DFT results

crystal; space group; system; observed; theory; remark; result
CoMnTe2; P-3m1; -; -; DFT-PBEsol; doubtful; lattice constant a 3.908 Å
WMoTe4; P-3m1; -2% uniaxial strain along [0001]; -; HSE06@PBE; -; calculated band gap 0.99 eV
BaCaTi2O6; Amm2; (001) biaxial strain, ε = -0.5%; -; DFT (LDA); -; mean electron mass 0.65 electron masses
SrAl2ZrO6; P4/mmm; -; -; DFT-r2SCAN; -; volume 10.0 Å³ per atom
RhNiGa9; Pc; -; -; DFT-PBE; -; largest spin moment on one atom 0.000 μB
Ga2AlBi3; P6_3mc; -; -; DFT-PBE; -; bulk modulus 37 GPa
InGaSb2; P4/mmm; -; -; DFT-r2SCAN; -; "lattice constant a 3.824 Å; lattice constant c 7.023 Å; density 6.921 g/cm³; mean distance to the nearest neighbour 3.102 Å"
SiGe; Cm; (001) biaxial strain, ε = +2.4%; Si0.5Ge0.5 (alloy, amorphous): optical gap 1.45 eV (film, hydrogenated a-Si,Ge:H, about 50 at.% Ge, glow discharge, Tauc plot); DFT (LDA); -; calculated band gap 0.19 eV
MoSeTe; P-6m2; -; -; DFT-r2SCAN; -; hole mass (harmonic mean over directions) 0.989 m_e
MnCoPd3Ni3; P-4m2; -1.5% biaxial strain in the (100) plane; -; DFT-PBEsol; -; net moment 1.05 μB per atom
CaF2-type Si2Ni; -; -; plasma energy 4.6 eV; DFT-PBEsol; -; "density of states within about 0.2 eV of the Fermi level 0.298 states/eV per atom; mean Fermi velocity 6.649 10⁵ m/s; Drude plasma energy (mean over directions) 5.553 eV; resistivity times mean free path, ρλ (mean over directions) 12.82 10⁻¹⁶ Ω m²"
B2NP; Imm2; -; -; DFT (LDA); doubtful: it includes the strain energy of another functional's geometry; energy of formation -0.16 eV per atom